Experiment gives FeSi2 (beta (orthorhombic), Cmce) a band gap of 0.81 eV (single crystal, 4 K, optical transmission). HISS gives fluorite-type FeSi2 a calculated band gap Eg of 0.0 eV.